Simulation summary

Within GGA-PBEsol, Cd2PbS3 in P63mc is found to have a formation energy of -0.5 eV/atom. Sc2Ti2SiGe in Imma was studied in HSE, where its formation energy equals -0.8 eV/atom. Within GGA-PBEsol, scandium orthotantalate (ScTaO4) in I-4m2 is found to have a formation energy of -3.2 eV/atom. Li2MgSiSe4 in I-4 was studied in HSE, where its formation energy equals -1.1 eV/atom. half-Heusler magnesium silver antimonide was studied in r2SCAN+SOC, where its formation energy equals -0.3 eV/atom. Within GGA-PBEsol, Sn3Pb5 in P-43m is found to have a formation energy of 0.2 eV/atom. Within HSE, Hf3TaCN3 in Pmmm is found to have a formation energy of -1.4 eV/atom. In the lab, Cu3Pt (Pm-3m) shows a formation enthalpy of -43.2 kJ/mol, or -0.112 eV per atom. Cu3Au-type Cu3Pt was studied in LDA, where its formation energy equals -0.1 eV/atom. Within MS-PBEl, ScTiP in P4/nmm is found to have a formation energy of -1.2 eV/atom. Within LDA, indium orthotantalate (InTaO4) in I41/a (remark: doubtful: it includes the strain energy of another functional's geometry) is found to have a formation energy of -2.6 eV/atom. Within GGA-PBEsol, ScZn3 in Pm-3m is found to have a formation energy of -0.3 eV/atom. Within rVV10, CuIn2Cl4 in C2/m is found to have a formation energy of -0.9 eV/atom. Ba2SnPbO6 in Fm-3m was studied in r2SCAN+D3(BJ) (remark: doubtful: it includes the strain energy of another functional's geometry), where its formation energy equals -2.2 eV/atom. Within HSE, LiScNiSi in F-43m is found to have a formation energy of -0.7 eV/atom. Within SevenNet-l3i5 (machine-learned potential), BeHg6Se5Te2 in R3m is found to have a formation energy of -0.2 eV/atom. Within GGA-PBEsol, MgHf3O4 in Pm-3m is found to have a formation energy of -2.1 eV/atom. Within HSE, ZrNbCGe in P-3m1 is found to have a formation energy of -0.8 eV/atom. Within HSE, Mo2WB2 in P4/mbm (remark: doubtful: it includes the strain energy of another functional's geometry) is found to have a formation energy of -0.4 eV/atom. Within r²SCAN, NiGaSn in F-43m is found to have a formation energy of -0.2 eV/atom. SrCaTi2O6 in Pmc21 was studied in r²SCAN, where its formation energy equals -3.4 eV/atom. Cu2B2SSe3 in C2 was studied in GGA-PBEsol, where its formation energy equals -0.2 eV/atom. Zr4C2TeSe in P-6m2 was studied in MACE-MPA-0 (machine-learned potential), where its formation energy equals -1.1 eV/atom. ScNiSn in P63mc was studied in LDA (remark: doubtful: it includes the strain energy of another functional's geometry), where its formation energy equals -0.6 eV/atom. Ti3WIn2 in P4/mmm was studied in GGA-PBEsol, where its formation energy equals -0.2 eV/atom.